Simulation summary

Compound; Symmetry; System; experiment; Method; Cell volume per atom [Å^3/atom]
Ge2AsP; Amm2; 1 + 1 superlattice; -; r2SCAN; 19.1
tetragonal Sr₄CuAuBi₂; P4/mmm; 1/1 superlattice; -; PET-MAD-S 1.6+D3(BJ) (machine-learned potential); 30.8
monoclinic Ti₂CdAu; P2₁/m; 4/4 superlattice; -; r2SCAN; 17.7
hexagonal LuScCu₂Si₂; P6̄m2; 2/2 superlattice; -; r2SCAN; 16.6
antiperovskite Sr₃SnO; Pm3̄m; -; -; PBEsol; 26.4
orthorhombic Ag₂In; Cmcm; -; -; MACE-MPA-0 (machine-learned potential); 19.6
tetragonal SnPbTe₂; P4/mmm; 1/1 superlattice; -; PBEsol; 32.3
tetragonal ordered Cr₂Al₀.₅Ga₀.₅; P4/nmm; 2/2 superlattice; -; r2SCAN; 12.3
monoclinic Ta₂Si₃; C2/m; -; -; PBEsol; 14.9
monoclinic BaSrNi₂Sn₂; P2₁/m; 2/2 superlattice; -; PBEsol; 25.0
orthorhombic SrLaCo; Cmcm; -; -; PBEsol; 30.6
rhombohedral HoCsSe₂; R3̄m; -; -; PBEsol; 31.2
tetragonal VRu₂Zn; P4/mmm; -; -; r2SCAN; 13.4
orthorhombic Ni₂BC; Amm2; 3/3 superlattice; -; PBEsol; 8.0
monoclinic Ag₂Sb₂TeSe; P2₁/c; 2/2 superlattice; -; r2SCAN; 31.3
orthorhombic InVO₄ (indium orthovanadate); Cmcm; -; volume 13.53 Å³/atom (diffraction); r2SCAN; 13.6
TaMo2; Fd-3m; -; -; PBEsol; 16.6
rhombohedral ZnCdC₂N₄; R3̄m; 2/2 superlattice; -; BEEF-vdW; 12.6
hcp Nb; P63/mmc; -; Nb (Im-3m): volume 17.98 Å³/atom (diffraction); r2SCAN; 18.5
tetragonal Ta₂VRu; P4/mmm; -; -; PBEsol; 15.3
monoclinic Sr₄BiSbBr₂; P2/m; 1/1 superlattice; -; r2SCAN; 37.5
cubic YCu₄In; F4̄3m; -; -; PBEsol; 15.1
orthorhombic FeNi₅; Cmmm; -; -; PET-OMat-S (machine-learned potential); 10.9
LaAg2AlIn; I4mm; 1 + 1 superlattice; -; TM; 22.4
VSnO4; P-421m; 2 + 2 superlattice; -; r2SCAN; 10.9
rhombohedral Eu₂Ir₃Pt; R3̄m; -; -; PBEsol; 18.1
orthorhombic Nb₂V₂PdIn; Cmmm; 1/1 superlattice; -; PBEsol; 16.0
orthorhombic Tl₂Al₂P₂SbAs; Pmm2; 1/1 superlattice; -; PET-OMat-S+D3(BJ) (machine-learned potential); 26.6
tetragonal LaNbVSi₂C; P4/mmm; 2/2 superlattice; -; PBEsol; 16.2
Ti2Ni; I4/mmm; -; Ti2Ni (Fd-3m): volume 14.94 Å³/atom (diffraction); PET-OMat-S (machine-learned potential); 14.6
orthorhombic BaSrCaSnO; Pmm2; 2/2 superlattice; -; PBEsol; 26.8
monoclinic BiSbNb₂O₈; Cm; 1/1 superlattice; -; r2SCAN; 13.9